Simulation summary

Task: estimate the PBE+D3 result for a neutral S vacancy (site 6 of 6) in Cd2HgS3 [P3m1] (36-atom cell, from the pure elements) (remark: doubtful: it includes the strain energy of another functional's geometry).
Answer: energy of formation 2.5 eV

Task: estimate the GLLB-SC result for Hg5ZnTe6 [P1].
Answer: calculated band-gap energy 0.7 eV

Q: What does PBE give for an oxygen atom occupying a carbon lattice site (O_{C}) in NaCl-type hafnium carbide (1/16 substitution)?
A: The substitutional energy is -4.2 eV.

Task: estimate the PBE result for Li substituting for Mg in KMgAs [Pmmn] (under -3% of biaxial strain in the (100) plane (on the ordered crystal's own axes), 1 in 8).
Answer: substitutional energy 0.8 eV

Q: What does PBEsol give for the (10-10) facet of NiAl (nickel monoaluminide) [R-3m] (thickness t = 7.0 Å)?
A: The vacuum work function is 4.4 eV.
When NiAl (CsCl structure (B2), Pm-3m) is measured, the work function is 4.81 eV ((110) face, photoemission low-energy cutoff).

Task: estimate the revPBE result for an AlBN2(11-20) slab [R3m] (thickness t = 8.6 Å).
Answer: electron affinity χ 2.4 eV

Q: What does LDA give for a neutral oxygen vacancy (V_{O}) (4-fold site) in LaYO3 (lanthanum yttrium oxide) [P3m1] (supercell of 30 atoms)?
A: The average outward displacement of the defect's nearest neighbors is 0.005 Å and the maximum displacement of a host atom from its unrelaxed position is 0.099 Å.

Q: What does HSE06@PBE give for zinc-blende gallium nitride [F-43m]?
A: The calculated band-gap energy is 3.0 eV.
Experimentally, it has a band gap of 3.23 eV (zincblende, 298 K).

Task: estimate the PBE result for a BiRb3(0001) slab [P6_3/mmc] (thickness t = 11.6 Å).
Answer: electron affinity χ 2.1 eV

Task: estimate the r2SCAN result for ordered Sn0.5GeSi1.5N4 [C2].
Answer: lattice constant a 9.474 Å, b lattice parameter 6.798 Å and unit-cell parameter c 6.640 Å

Q: What does r2SCAN give for a neutral sulfur antisite on the germanium site (S_{Ge}) in a sheet of GeS (germanium monosulfide) (supercell of 32 atoms) (remark: doubtful)?
A: The IP is 5.2 eV.

Task: estimate the PBE result for a germanium atom occupying a phosphorus lattice site (Ge_{P}) in Na3PSe4 (sodium tetraselenophosphate) [P-42_1c] (1/4 substitution).
Answer: substitutional energy 0.3 eV

Task: estimate the PBEsol result for Ga2InYO6 [R3].
Answer: direction-averaged hole mass mh (harmonic mean) 1.778 m_0

Q: What does PBEsol give for a CsCl-type cesium bromide(110) slab [Pm-3m] (thickness t = 9.0 Å)?
A: The electron affinity χ is 1.3 eV.

Task: estimate the HSE06@PBE result for a free-standing 2D crystal of ordered InSe0.5S0.5 [P-3m1] (1 layer thick) (remark: doubtful).
Answer: IP 6.8 eV

Task: estimate the PBEsol result for an AlTa(110) slab [P4/mmm] (thickness t = 11.9 Å).
Answer: vacuum work function 4.2 eV

Task: estimate the revPBE result for the (110) surface of Pt2GeSi [Pmc21] (9.3 Å film) (remark: doubtful: it includes the strain energy of another functional's geometry).
Answer: surface energy σ 0.8 J/m2

Task: estimate the r2SCAN result for Mo4S2AsTe5 [Cm] (middle pair) (remark: doubtful: the moment doesn't fit the electron count, so bands are partly filled on this k-mesh).
Answer: calculated largest energy gap near the Fermi level 0.238 eV and calculated highest occupied to lowest unoccupied eigenvalue gap 0.000 eV

Task: estimate the PBEsol result for WMoO5 [Amm2].
Answer: formation enthalpy -2.1 eV/atom

Q: What does MACE-MPA-0+D3(BJ) (machine-learned potential) give for ordered Cd0.5Zn0.5Te0.75Se0.25 [Fmm2]?
A: The formation enthalpy is -0.4 eV/atom.

Q: What does PBE give for a FeCuOSe(11-20) slab [P3m1] (thickness t = 5.2 Å) (remark: not the ground state)?
A: The net spin moment is 0.9 μ_B/atom.

Q: What does PBEsol give for a BiAlO3(11-20) slab [R-3] (thickness t = 5.0 Å)?
A: The electron affinity χ is 3.2 eV.

Q: What does PBEsol give for a neutral Ni vacancy (next to 4 Mn and 8 Ni) in Mn2PtNi5 [P4/mmm] (32-atom cell)?
A: The average outward displacement of the defect's nearest neighbors is -0.018 Å and the maximum displacement of a host atom from its unrelaxed position is 0.043 Å.

Q: What does PBE give for a free-standing 2D crystal of Sn3S4Se2 [C2/m] (2-layer slab)?
A: The electron affinity χ is 5.2 eV.